{"formula": "silica", "sg": "I4̄", "xc": "MACE-MPA-0 (machine-learned potential)", "remark": "doubtful", "average volume per atom [Å³/atom]": 17, "expt.": "SiO2 (P3221): volume = 12.56 Å³/atom (diffraction)"}
{"formula": "La₂FeAlO₆", "sg": "P4/mmm", "xc": "PBE", "remark": "without LO-TO splitting", "top zone-centre optical mode [cm-1]": 628}
{"formula": "Li₂Ga₅", "sg": "P4/mbm", "xc": "PET-OMAD-S (machine-learned potential)", "Hill shear modulus [GPa]": 19.65, "polycrystalline Young's modulus (Hill) [GPa]": 51.97, "stiffness matrix element C11 [GPa]": 80.70, "stiffness matrix element C12 [GPa]": 39.63, "stiffness matrix element C13 [GPa]": 29.21, "stiffness matrix element C33 [GPa]": 81.31}
{"formula": "sodium oxide", "sg": "Pnma", "xc": "PBE", "energy relative to the P63/mmc phase [meV/atom]": -90.91}
{"formula": "delafossite-type copper tantalum nitride", "case": "under biaxial strain of -0.8% in the (101̄0) plane", "xc": "r2SCAN", "directionally averaged hole effective mass (harmonic mean) [mₑ]": 0.342, "E_strained − E_unstrained [meV/atom]": 2.814, "average in-plane stress (σxx + σyy)/2 (tensile > 0) [GPa]": -4.224}
{"formula": "CrVTe₄", "sg": "P6̄m2", "xc": "r2SCAN+rVV10", "highest spin moment of any atom [Bohr magnetons]": 2.702}
{"formula": "hcp Cu", "sg": "P63/mmc", "xc": "PET-OMat-S (machine-learned potential)", "Hill shear modulus [GPa]": 48.07, "polycrystalline Young's modulus (Hill) [GPa]": 129.6, "stiffness matrix element C11 [GPa]": 212.1, "stiffness matrix element C12 [GPa]": 123.3, "stiffness matrix element C13 [GPa]": 92.06, "stiffness matrix element C33 [GPa]": 245.4, "expt.": "Cu (fcc, Fm-3m): shear modulus = 46 GPa, Young's modulus = 124 GPa"}
{"formula": "Cd₆SSe₅", "sg": "P3m1", "xc": "HSEsol", "computed energy gap [eV]": 1.5}
{"formula": "ScBN₂", "sg": "P6̄m2", "xc": "rev-vdW-DF2", "average volume per atom [Å³/atom]": 15}
{"formula": "AlBiFe2O6", "sg": "R3", "xc": "CHGNet 0.3.0 (machine-learned potential)", "incompressibility [GPa]": 134}
{"formula": "ordered Ge₀.₁Si₀.₉", "sg": "I4̄", "xc": "PBE", "remark": "doubtful", "effective mass of electrons [mₑ]": 0.27}
{"formula": "CuAsTe2", "sg": "R-3m", "xc": "SevenNet-0 (machine-learned potential)", "Hill shear modulus [GPa]": 21.98, "polycrystalline Young's modulus (Hill) [GPa]": 59.38, "stiffness matrix element C11 [GPa]": 92.55, "stiffness matrix element C12 [GPa]": 46.64, "stiffness matrix element C13 [GPa]": 56.39, "stiffness matrix element C33 [GPa]": 93.52}
{"formula": "Rb₄CuPBr₃", "sg": "P6̄m2", "case": "under 0.5 GPa pressure", "xc": "PBE", "average volume per atom [Å³/atom]": 41}
{"formula": "Zn3InGaO6", "sg": "R3m", "xc": "PBE", "average volume per atom [Å³/atom]": 12}
{"formula": "Fe2CoPt", "sg": "Cmcm", "xc": "PBEsol", "unit-cell edge length a [angstrom]": 5.697, "b [angstrom]": 8.410, "unit-cell edge length c [angstrom]": 4.072, "calculated density [g/cm3]": 12.45, "mean nearest-neighbor separation [angstrom]": 2.430, "shortest bond length from Pt to its first coordination sphere [angstrom]": 2.535}
{"formula": "Fe5Co2PdNi2", "sg": "P4/mmm", "case": "-0.75% uniaxial strain along [001]", "xc": "PBE", "average volume per atom [Å³/atom]": 12}
{"formula": "Au4N3Cl3", "sg": "C2", "case": "+1% uniaxial strain along [010]", "xc": "PBEsol", "unit-cell edge length a [angstrom]": 11.86, "b [angstrom]": 5.662, "unit-cell edge length c [angstrom]": 6.836, "calculated density [g/cm3]": 8.282, "mean nearest-neighbor separation [angstrom]": 2.122, "shortest bond length from Cl to its first coordination sphere [angstrom]": 2.369}
{"formula": "BaAl₂ZrO₆", "sg": "P4/mmm", "xc": "LDA", "computed energy gap [eV]": 1.6}
{"formula": "LiIn", "sg": "Pm3̄m", "xc": "PBEsol+SOC", "remark": "doubtful", "density of electronic states g(E) within roughly 0.2 eV on either side of the Fermi level [states/eV per atom]": 0.294, "Fermi velocity averaged over the Fermi surface [10⁵ m/s]": 12.12}
{"formula": "IrNi₃Si₄", "sg": "Pm", "xc": "r2SCAN", "density of electronic states g(E) within roughly 0.2 eV on either side of the Fermi level [states/eV per atom]": 0.253}
{"formula": "VFeIrGe", "sg": "F4̄3m", "xc": "PBE", "remark": "not the ground state", "magnetic moment [μ_B/atom]": 0.5}
{"formula": "alpha-titanium", "sg": "P6₃/mmc", "case": "under biaxial strain of -2.4% in the (0001) plane", "xc": "PBEsol", "density of electronic states g(E) within roughly 0.2 eV on either side of the Fermi level [states/eV per atom]": 1.089, "Fermi velocity averaged over the Fermi surface [10⁵ m/s]": 2.661}
{"formula": "cubic ZrO2", "sg": "Fm-3m", "xc": "LDA", "formation energy [eV atom⁻¹]": -3.8, "expt.": "ZrO2 (phase not stated): formation enthalpy = -1080 kJ/mol (298 K)"}
{"formula": "Mg6Cu16Si7-type Zr₆Ni₁₆Ge₇", "xc": "PBE", "formation energy [eV atom⁻¹]": -0.6}
{"formula": "Pd₈Pb₃Si", "sg": "P6̄m2", "case": "under 4 GPa pressure", "xc": "PET-MAD-S 1.6 (machine-learned potential)", "average volume per atom [Å³/atom]": 17}
{"formula": "ordered Hf₀.₅Zr₀.₅O₂", "sg": "P2₁/m", "case": "shear strain of +6.75% between the [100] and [010] directions", "xc": "PBE", "remark": "doubtful", "directionally averaged hole effective mass (harmonic mean) [mₑ]": 1.290}
{"formula": "ordered In₀.₅Ga₀.₅N", "sg": "P4̄m2", "case": "+2% axial strain in the [110] direction", "xc": "GFN1-xTB (tight binding)", "E_strained − E_unstrained [meV/atom]": 1.430, "uniaxial normal stress (compression negative) [GPa]": 1.567}
{"formula": "indium monosulfide", "case": "sheet, uniaxial strain εyy = +1.5%, y in-plane and ⊥ shortest lattice vector", "xc": "TPSS", "effective mass of electrons [mₑ]": 0.25}
{"formula": "SnPtSe₄", "sg": "P3̄m1", "xc": "r2SCAN+rVV10", "average volume per atom [Å³/atom]": 24}
{"formula": "WReS4", "sg": "P-6m2", "case": "at 2 GPa", "xc": "LDA", "density of electronic states g(E) within roughly 0.2 eV on either side of the Fermi level [states/eV per atom]": 0.572, "highest spin moment of any atom [Bohr magnetons]": 0.000}
{"formula": "IrCo2Cu2Al10", "sg": "P4mm", "case": "+1% biaxial strain in the (001) plane", "xc": "RPBE", "density of electronic states g(E) within roughly 0.4 eV on either side of the Fermi level [states/eV per atom]": 0.459, "E_strained − E_unstrained [meV/atom]": 1.565, "average in-plane stress (σxx + σyy)/2 (tensile > 0) [GPa]": 1.649}
{"formula": "copper peroxide", "sg": "Fd3̄m", "xc": "PBE+U", "magnetic moment [μ_B/atom]": 0.3}